PBEsol run on MgNi2Sn (space group Fm-3m) finished: mean density of states in a window of roughly ±0.2 eV centred on EF = 0.495 states/eV per atom, mean carrier speed at the Fermi energy = 6.522 10⁵ m/s, GH = 53.80 GPa, polycrystalline Young's modulus (Hill) = 141.8 GPa, second-order elastic constant C11 = 163.6 GPa, second-order elastic constant C12 = 113.0 GPa
r²SCAN run on orthorhombic Ni4InGaSn2 (space group Pmmm), keeping the Ni4InGaAl2 lattice finished: mean density of states in a window of roughly ±0.2 eV centred on EF = 0.240 states/eV per atom
PBEsol run on hexagonal La2MgPb (space group P63/mmc) finished: mean atomic volume = 30.2 A^3/atom
PBE run on C49 TiSi2, -2% uniaxial strain parallel to [010] finished: mean density of states in a window of roughly ±0.2 eV centred on EF = 0.272 states/eV per atom, E(ε) − E(0) = 3.569 meV per atom, uniaxial stress (tension positive) = -3.651 GPa
GFN1-xTB (tight binding) run on cubic Ag3CuI4 (space group P-43m), ε_biax = +2.4% in the (110) plane, all other strains zero finished: electron effective mass = 0.34 m₀
Stillinger-Weber (force field) run on wurtzite HgTe, ε_biax = +2.4% in the (11-20) plane, all other strains zero finished: softest optical mode frequency at q = 0 (negative if unstable) = 37.79 cm⁻¹
PBEsol run on NaTaN2 (space group R-3m), +4.5% biaxial strain in the (0001) plane finished: out-of-plane strain ε⊥ for the (0001) orientation = -1.746 %
SevenNet-0 (machine-learned potential) run on tetragonal Th2Zn (space group I4/mcm) finished: mean atomic volume = 27.0 A^3/atom; vs observed: volume 27.33 Å³/atom (diffraction)